Within r2SCAN meta-GGA, tetragonal lithium silver iodide (LiAg3I4) [No. 121] is found to have a computed electronic band gap of 2.44 eV.

MnAl4 [Im-3m] (on the lattice of MnGa4) was studied in MVS, where its computed electronic band gap equals 0.00 eV.

Bi2Te2Se [P21/m] was studied in HSE06 hybrid DFT, where its computed electronic band gap equals 0.78 eV. When Bi2Te2Se (kawazulite, rhombohedral tetradymite-type, R-3m) is measured, the band gap is 0.3 eV (single crystal, 295 K, infrared reflectance with Kramers-Kronig analysis).

Within DFT-LDA, LaTiNi2Ge2 [P-3m1] is found to have a computed electronic band gap of 0.00 eV.

tetragonal gold chloride (AuCl) [No. 141] (under biaxial strain of -1.5% in the (001) plane) was studied in r2SCAN meta-GGA, where its computed electronic band gap equals 2.03 eV.

HfZrAl4 [F-43m] was studied in r2SCAN meta-GGA, where its computed electronic band gap equals 0.00 eV.

cubic NiSn intermetallic [No. 198] was studied in AM05, where its computed electronic band gap equals 0.00 eV.

Within HSE12s, tetragonal HfIr intermetallic [No. 123] is found to have a computed electronic band gap of 0.00 eV.

Within HSE06+D3(BJ), trigonal GeSnS3Te [No. 156] ((0001) plane strained biaxially by -1.5%, remaining dimensions unchanged) is found to have a computed electronic band gap of 0.00 eV.

Within HSE06 hybrid DFT, C15 TiCo2 [Fd-3m] (+3.6% shear strain between [001] and [110]) is found to have a computed electronic band gap of 0.00 eV.

monoclinic barium rhenium hydride (Ba2ReH7) [No. 8] (under biaxial strain of +0.8% in the (001) plane) was studied in GLLB-SC, where its computed electronic band gap equals 3.14 eV.

tetragonal mercury scandium selenide (HgSc2Se4) [No. 111] was studied in DFT-LDA, where its computed electronic band gap equals 0.88 eV.

monoclinic aluminum vanadium oxide (AlVO4) [No. 13] was studied in HSE12s, where its computed electronic band gap equals 3.14 eV.

TaNbGe [Fmmm] (on the lattice of TaNbSi) was studied in HISS+SOC, where its computed electronic band gap equals 0.00 eV.

monoclinic gallium selenide (GaSe) [No. 12] (in the GaTe lattice) was studied in r2SCAN+D3(BJ), where its computed electronic band gap equals 1.01 eV. Experiment gives unstrained GaSe (P-6m2) a band gap of 2.03 eV (300 K, quoted from Bube 1960).

tetragonal NaCa2SbO [No. 123] was studied in DD-RSH-CAM, where its computed electronic band gap equals 1.41 eV.

Within r2SCAN+D4, monoclinic BiSbTe2S [No. 10] is found to have a computed electronic band gap of 0.40 eV.

orthorhombic TaNb2CN2 [No. 38] was studied in HSE12s+SOC, where its computed electronic band gap equals 0.00 eV.

rhombohedral Al2RuGa3 intermetallic [No. 166] was studied in HSE06 hybrid DFT, where its computed electronic band gap equals 0.00 eV.

Within B1WC, tetragonal Ba2TeS [No. 123] is found to have a computed electronic band gap of 2.60 eV.

tetragonal scandium hafnium nitride (ScHfN2) [No. 123] was studied in HSE12s+SOC, where its computed electronic band gap equals 0.00 eV.

Within r2SCAN meta-GGA, orthorhombic ruthenium silicide (RuSi) [No. 71] is found to have a computed electronic band gap of 0.00 eV. Measurements on RuSi (P213) find a band gap of 0.31 eV (activated resistivity).

monoclinic strontium tin lead oxide (Sr4SnPbO8) [No. 12] was studied in RS-DDH, where its computed electronic band gap equals 4.17 eV.

triclinic CdZnGe2SbP3 [No. 1] (under 8 GPa pressure) was studied in HSE06 hybrid DFT, where its computed electronic band gap equals 1.41 eV.